Calculated properties

Task: estimate the DFT-PBEsol result for Al3Fe4Ta (space group P4/mmm, No. 123).
Answer: atomic volume 12.1 Å3/atom

Q: What does DFT-r2SCAN give for Ag3Cu5Pd (space group Imm2, No. 44)?
A: The atomic volume is 13.9 Å3/atom.

Q: What does DFT-r2SCAN give for FeSeS (space group P2/m, No. 10)?
A: The atomic volume is 15.0 Å3/atom.

Task: estimate the DFT-HSE06 result for La2Zn3Ga2 (space group C2/m).
Answer: atomic volume 22.0 Å3/atom

Task: estimate the DFT-PBEsol result for Mn2AuC (space group R-3m).
Answer: atomic volume 11.6 Å3/atom

Q: What does DFT-PBEsol give for Cu3PtAg4 (space group C2/m, No. 12)?
A: The atomic volume is 14.6 Å3/atom.

Q: What does DFT-PBEsol give for CrCo5Ga4 (space group P4/mmm)?
A: The atomic volume is 11.4 Å3/atom.

Q: What does DFT-r2SCAN give for BiSc2Se (space group C2/m, No. 12)?
A: The atomic volume is 23.5 Å3/atom.

Q: What does DFT-r2SCAN give for Mg5La6Ag (space group Cmmm)?
A: The atomic volume is 30.8 Å3/atom.

Task: estimate the DFT-r2SCAN result for HgCd5Se6 (space group P31m, No. 157).
Answer: atomic volume 29.1 Å3/atom

Q: What does DFT-HSE06 give for Rh3Ta (space group P63/mmc, No. 194)?
A: The atomic volume is 14.2 Å3/atom.
As measured, Rh3Ta (Pm-3m) has a volume of 14.38 Å³/atom (diffraction).

Task: estimate the PET-MAD-S 1.6 (machine-learned potential) result for Cs4Li4Se3S (space group Cm).
Answer: atomic volume 38.0 Å3/atom

Q: What does rVV10 give for Nb3Te5Se (space group Cm, No. 8)?
A: The atomic volume is 27.3 Å3/atom.

Task: estimate the DFT-HSE06 result for Ga2Al2Te5Se (space group P1).
Answer: atomic volume 30.9 Å3/atom

Q: What does MACE-MPA-0+D3(BJ) (machine-learned potential) give for BeCN2 (space group I-42d, No. 122)?
A: The atomic volume is 9.5 Å3/atom.

Task: estimate the DFT-r2SCAN result for Ru5Si (space group P2/m, No. 10).
Answer: atomic volume 13.5 Å3/atom

Task: estimate the PET-MAD-S 1.6 (machine-learned potential) result for V2Cu6S4Te3Se (space group Cm, No. 8).
Answer: atomic volume 22.1 Å3/atom

Q: What does PET-MAD-S 1.6 (machine-learned potential) give for NaGeSbTe3 (space group Cm)?
A: The atomic volume is 30.1 Å3/atom.

Task: estimate the DFT-r2SCAN result for Ni4ZrHfMg2 (space group Cmmm, No. 65).
Answer: atomic volume 14.9 Å3/atom

Q: What does DFT-HSE06 give for SnAuSr (space group P-6m2, No. 187)?
A: The atomic volume is 27.1 Å3/atom.
As measured, SnAuSr (Pnma) has a volume of 25.91 Å³/atom (diffraction).

Task: estimate the WC result for K4OBr2 (space group I4/mmm).
Answer: atomic volume 30.9 Å3/atom
Measurements on it find a volume of 31.25 Å³/atom (diffraction).

Q: What does DFT-r2SCAN give for Y4HfZrAs5P (space group Cm)?
A: The atomic volume is 22.5 Å3/atom.

Task: estimate the DFT-r2SCAN result for RuLaGe3 (space group I4mm, No. 107).
Answer: atomic volume 20.0 Å3/atom

Q: What does PET-OMat-S (machine-learned potential) give for Au2TbSi2 (space group I4/mmm, No. 139)?
A: The atomic volume is 18.7 Å3/atom.

Q: What does SevenNet-0 (machine-learned potential) give for NiCoZr2 (space group P21/m, No. 11)?
A: The atomic volume is 16.6 Å3/atom.

Q: What does mBEEF give for IrCu (space group Fddd)?
A: The atomic volume is 12.6 Å3/atom.

Task: estimate the DFT-PBEsol result for Mn3Sn2 (space group R-3m) (remark: not the ground state).
Answer: atomic volume 15.4 Å3/atom

Task: estimate the r2SCAN+D3(BJ) result for SnGeS2Se2 (space group P1, No. 1).
Answer: atomic volume 22.9 Å3/atom

Q: What does DFT-r2SCAN give for Al2Ga4N3AsP2 (space group R3, No. 146)?
A: The atomic volume is 15.6 Å3/atom.

Q: What does DFT-PBEsol give for lonsdaleite Si?
A: The atomic volume is 20.1 Å3/atom.
In the lab, Si (Fd-3m) shows a volume of 20.02 Å³/atom (298 K, diffraction).

Task: estimate the DFT-HSE06 result for Zn2Ge2Sb3P (space group C2, No. 5).
Answer: atomic volume 26.2 Å3/atom

Q: What does r2SCAN+D4 give for CaAuIn (space group Pnma)?
A: The atomic volume is 23.6 Å3/atom.
Experimentally, it has a volume of 23.72 Å³/atom (diffraction).